Heusler Pd2MnSn was studied in r²SCAN, where its relative volume increase due to zero-point motion equals 0.42 % of volume, its mean atomic volume V_at (T = 300 K) equals 16.55 A^3/atom, its mass density at 300 K equals 9.69 g/cm^3, its static bulk modulus equals 140 GPa, its bulk modulus K at T = 0 K equals 138 GPa and its bulk modulus K at T = 300 K equals 131 GPa. As measured, it has a volume of 16.25 Å³/atom (diffraction).

Nb3Au2 in I4/mmm, tetragonal was studied in r²SCAN, where its relative volume increase due to zero-point motion equals 0.27 % of volume, its mean atomic volume V_at (T = 300 K) equals 17.84 A^3/atom, its mass density at 300 K equals 12.52 g/cm^3, its static bulk modulus equals 185 GPa, its bulk modulus K at T = 0 K equals 183 GPa and its bulk modulus K at T = 300 K equals 179 GPa. When Nb3Au2 (I4/mmm) is measured, the volume is 17.34 Å³/atom (diffraction).

Si3C in P-4m2, tetragonal was studied in r²SCAN, where its relative volume increase due to zero-point motion equals 0.64 % of volume, its mean atomic volume V_at (T = 300 K) equals 14.81 A^3/atom, its mass density at 300 K equals 2.70 g/cm^3, its static bulk modulus equals 132 GPa, its bulk modulus K at T = 0 K equals 129 GPa and its bulk modulus K at T = 300 K equals 129 GPa.

Within r²SCAN, half-Heusler MgPdSb in F-43m is found to have a relative volume increase due to zero-point motion of 0.48 % of volume, a mean atomic volume V_at (T = 300 K) of 21.06 A^3/atom, a mass density at 300 K of 6.63 g/cm^3, a static bulk modulus of 90 GPa, a bulk modulus K at T = 0 K of 88 GPa and a bulk modulus K at T = 300 K of 85 GPa.

Within r²SCAN, LaNiSn2 in Cmcm, orthorhombic is found to have a relative volume increase due to zero-point motion of 0.35 % of volume, a mean atomic volume V_at (T = 300 K) of 23.83 A^3/atom, a mass density at 300 K of 7.58 g/cm^3, a static bulk modulus of 82 GPa, a bulk modulus K at T = 0 K of 80 GPa and a bulk modulus K at T = 300 K of 78 GPa.

Within r²SCAN, Sc6Pd7Al16 in Fm-3m, cubic is found to have a relative volume increase due to zero-point motion of 0.57 % of volume, a mean atomic volume V_at (T = 300 K) of 16.68 A^3/atom, a mass density at 300 K of 4.97 g/cm^3, a static bulk modulus of 122 GPa, a bulk modulus K at T = 0 K of 120 GPa and a bulk modulus K at T = 300 K of 117 GPa.

Within r²SCAN, HfTi7N8 in Fm-3m, cubic is found to have a relative volume increase due to zero-point motion of 0.73 % of volume, a mean atomic volume V_at (T = 300 K) of 9.89 A^3/atom, a mass density at 300 K of 6.57 g/cm^3, a static bulk modulus of 289 GPa, a bulk modulus K at T = 0 K of 282 GPa and a bulk modulus K at T = 300 K of 278 GPa.

Zr2Ga in I4/mcm was studied in r²SCAN, where its relative volume increase due to zero-point motion equals 0.31 % of volume, its mean atomic volume V_at (T = 300 K) equals 20.54 A^3/atom, its mass density at 300 K equals 6.80 g/cm^3, its static bulk modulus equals 111 GPa, its bulk modulus K at T = 0 K equals 110 GPa and its bulk modulus K at T = 300 K equals 108 GPa. In experiments on it, the volume is 20.39 Å³/atom (diffraction).

TiGeSi in C2/c, monoclinic was studied in r²SCAN, where its relative volume increase due to zero-point motion equals 0.60 % of volume, its mean atomic volume V_at (T = 300 K) equals 15.08 A^3/atom, its mass density at 300 K equals 5.45 g/cm^3, its static bulk modulus equals 132 GPa, its bulk modulus K at T = 0 K equals 129 GPa and its bulk modulus K at T = 300 K equals 126 GPa.

Within r2SCAN+rVV10, black P is found to have a relative volume increase due to zero-point motion of 0.35 % of volume, a mean atomic volume V_at (T = 300 K) of 19.88 A^3/atom, a mass density at 300 K of 2.59 g/cm^3, a static bulk modulus of 25 GPa, a bulk modulus K at T = 0 K of 24 GPa and a bulk modulus K at T = 300 K of 24 GPa. When P (Cmce) is measured, the volume is 19.03 Å³/atom (293 K, diffraction), the density is 2.67 g/cm³ (black, orthorhombic, single crystal) and the bulk modulus is 30.4 GPa (black, 298 K, isothermal).

Within r²SCAN, face-centered cubic Ni is found to have a relative volume increase due to zero-point motion of 0.55 % of volume, a mean atomic volume V_at (T = 300 K) of 10.64 A^3/atom, a mass density at 300 K of 9.16 g/cm^3, a static bulk modulus of 218 GPa, a bulk modulus K at T = 0 K of 213 GPa and a bulk modulus K at T = 300 K of 208 GPa. In the lab, Ni (Fm-3m) shows a volume of 10.94 Å³/atom (diffraction), a density of 8.9 g/cm³ (fibre) and a bulk modulus of 180 GPa (fcc).

Within r²SCAN, L21 Ni2ZrIn is found to have a relative volume increase due to zero-point motion of 0.39 % of volume, a mean atomic volume V_at (T = 300 K) of 15.58 A^3/atom, a mass density at 300 K of 8.62 g/cm^3, a static bulk modulus of 153 GPa, a bulk modulus K at T = 0 K of 151 GPa and a bulk modulus K at T = 300 K of 146 GPa.